DFT results

Calculations on Fe₇InN₂ in Fm-3m with DFT-PBEsol yield a cell volume per atom of 11 A^3/atom. With DFT-r2SCAN, we obtain for a neutral v_Cu center in KCuTe in P6₃/mmc (24-atom cell) a calculated energy of the lowest unoccupied state relative to the highest occupied state of 0.000 eV. Calculations on the MgHf₂Ir₃ (101) surface in P4/mmm (9.0 Å film) with DFT-r2SCAN yield a work function of 3.7 eV. With DFT-PBEsol, we obtain for BaCu₃O₄ in Cmmm a unit-cell parameter a of 5.469 Å, a cell parameter along the b axis of 10.94 Å and a length of lattice vector c of 3.933 Å. In the lab, it shows a = 5.5, b = 10.98 Å (X-ray diffraction, on the paper's own axes). Calculations on Si substituting for Sb in B4PAsSb2 in I-42m (1 in 8) with DFT-HSE06 yield a calculated maximum gap around the Fermi energy of 1.249 eV and a calculated energy of the lowest unoccupied state relative to the highest occupied state of 0.000 eV. Calculations on Ga₂Al₂BP₅ in Cm with DFT-r2SCAN yield an average electron effective mass of 0.41 m_0. With DFT-HSE06, we obtain for a neutral v_Al center (5-fold site) in ordered BaIn₂.₅Al₁.₅ in P-4m2 (30-atom cell) a density of electronic states g(E) within roughly 0.4 eV on either side of the Fermi level of 0.299 states/eV per atom. With DFT-HSE06, we obtain for the BaMgAg (100) surface in I4/mmm (11.8 Å film) a calculated E_gap of 0.0 eV. With N12, we obtain for the La₃W₂N₆ (101) surface in I4/mmm (11.7 Å film) a calculated E_gap of 0.0 eV. With DFT-PBEsol, we obtain for a neutral v_P center (site 4 of 4) in In₂GaP₂As in Pm (24-atom cell, from the pure elements) a formation enthalpy of 2.5 eV. Calculations on Ti3Fe2Pd in P4/mmm with optB86b-vdW (remark: doubtful: it includes the strain energy of another functional's geometry) yield a ΔEf of -0.5 eV atom⁻¹. With DFT-HSE06, we obtain for Au₄In₂SnSb in Pmm2 a cell volume per atom of 22 A^3/atom. With DFT-PBEsol, we obtain for Rh₃CoRu₃Ti in Pmm2 a calculated E_gap of 0.0 eV. With HISS, we obtain for Ti₂Ni in Fd-3m a density of electronic states g(E) within roughly 0.4 eV on either side of the Fermi level of 0.236 states/eV per atom. Calculations on a neutral N vacancy (site 2 of 5) in ZrTi3NbN5 in R3m (40-atom cell, from the pure elements) with DFT-HSE06 (remark: doubtful: it includes the strain energy of another functional's geometry) yield a formation enthalpy of 2.7 eV. Calculations on the UHg₂ (11-20) surface in P6/mmm (10.1 Å film) with DFT-HSE06 yield a work function of 4.1 eV.